{"compound": "Li5 Mn2 Nb1 O8", "space_group": "I4/m", "method": "r2SCAN", "net moment [μB/atom]": 0.00}
{"compound": "Fe2AlB2", "space_group": "P4/mbm", "method": "PBE", "net moment [μB/atom]": 0.55, "experiment": "Fe2AlB2 (orthorhombic Fe2AlB2 type, Cmmm): saturation moment per atom 0.5 μB (powder, SQUID magnetometry)"}
{"compound": "baddeleyite-type LuOF", "method": "r2SCAN", "net moment [μB/atom]": 0.00}
{"compound": "Mn3 Ni2 O8", "space_group": "P4_332", "method": "r2SCAN+U", "remark": "the magnetic order is undecided", "net moment [μB/atom]": 0.69}